First-principles data

## Mg2SO (space group P4/mmm), (110) surface, 4.9 Å film
PBE0@PBE results
E_vac − E_CBM: 2.09 eV

## BGaSb2(11-20) surface (space group R3m), film 8.0 angstroms in thickness
DFT (PBEsol) results
E_vac − E_CBM: 4.39 eV

## rock-salt scandium mononitride(001) surface, film 6.7 angstroms in thickness
DFT (PBE) results
E_vac − E_CBM: 3.37 eV

## wurtzite ZnSe (space group P63mc), (10-10) surface, 6.9 Å film
DFT (PBEsol) results
E_vac − E_CBM: 3.82 eV
experiment: ZnSe (F-43m): electron affinity 4.09 eV (approximate value)

## HfSSe (space group C2/m), free-standing 2D crystal, 1 monolayer
DFT (PBEsol) results
E_vac − E_CBM: 5.19 eV

## 2H-molybdenum(IV) telluride, free-standing 2D crystal, 1 monolayer
vdW-DF-cx results
E_vac − E_CBM: 3.90 eV
experiment: MoTe2 (P63/mmc): electron affinity 4.14 eV (film, 5.6 nm, UPS valence edge combined with the Tauc gap)

## stishovite (SiO2) (space group P42/mnm), (100) surface, 18.9 Å film
HSEsol results
E_vac − E_CBM: 3.49 eV
experiment: SiO2 (amorphous): electron affinity 0.9 eV (298 K)

## CsCd4P3 (space group R-3m), (11-20) surface, 4.3 Å film
r2SCAN meta-GGA results
E_vac − E_CBM: 1.99 eV

## AlAsGa2Sb2, (010) thin film, ~9 Å thick ({100} of the parent tetragonal lattice), outermost As replaced by P
DFT-LDA results
E_vac − E_CBM: 4.25 eV

## ordered Cd0.2Hg0.8S(100) surface (space group I-4m2), film 6.4 angstroms in thickness
DFT (PBE) results
E_vac − E_CBM: 4.70 eV

## ordered W0.5Mo0.5Se2 (space group C2/m), free-standing 2D crystal, 1 monolayer
HSE06@PBE results
E_vac − E_CBM: 3.28 eV

## boron nitride(110) surface (space group F-43m), film 5.1 angstroms in thickness
DFT (PBE) results
E_vac − E_CBM: 3.89 eV
experiment: BN (cubic, F-43m): electron affinity -0.3 eV

## InBP2 (space group P3m1), (11-20) surface, 3.7 Å film
DFT (PBE) results
E_vac − E_CBM: 4.35 eV

## rock-salt SrS (space group Fm-3m), (001) surface, 14.8 Å film
DFT (PBEsol) results
E_vac − E_CBM: 2.29 eV

## ordered Hf0.5Zr0.5O2(110) surface (space group I41/a), film 5.4 angstroms in thickness
DFT (PBE) results
E_vac − E_CBM: 2.55 eV

## ordered Sc0.5Ga0.5N(11-20) surface (space group P3m1), film 10.1 angstroms in thickness
r2SCAN meta-GGA results
E_vac − E_CBM: 2.20 eV

## indium(III) nitride(11-20) surface, film 9.0 angstroms in thickness
DFT (PBE) results
E_vac − E_CBM: 4.95 eV
experiment: InN (P63mc): electron affinity 5.8 eV

## ordered In0.5Ga0.5Se, neutral Se monovacancy (VSe) (next to 1 Ga and 2 In) in a sheet, 48-atom supercell
HSE03 results
remark: doubtful
E_vac − E_CBM: 3.64 eV

## monoclinic hafnium dioxide(001) surface (space group P21/c), film 10.3 angstroms in thickness
DFT (PBEsol) results
E_vac − E_CBM: 3.45 eV
experiment: HfO2 (phase not stated): electron affinity 2.5 eV

## zinc-blende Si0.5Ge0.5(110) surface, film thickness: 9.9 Å, termination: H
HSE06@PBE results
E_vac − E_CBM: 3.17 eV

## ordered Ge0.5Si0.5O2(100) surface (space group P-421m), film 8.7 angstroms in thickness
HSE06@PBE results
E_vac − E_CBM: 5.04 eV

## platinum ditelluride, P atom occupying a Te lattice site (PTe) in a sheet, P doping level: 12.5%
HSE06 hybrid DFT results
remark: doubtful
E_vac − E_CBM: 4.62 eV

## CdSb (space group Pbca), (010) surface, 4.1 Å film
DFT-LDA results
E_vac − E_CBM: 3.84 eV

## BeMgO2(11-20) surface (space group P3m1), film 10.5 angstroms in thickness
HSE06@PBE results
E_vac − E_CBM: 1.56 eV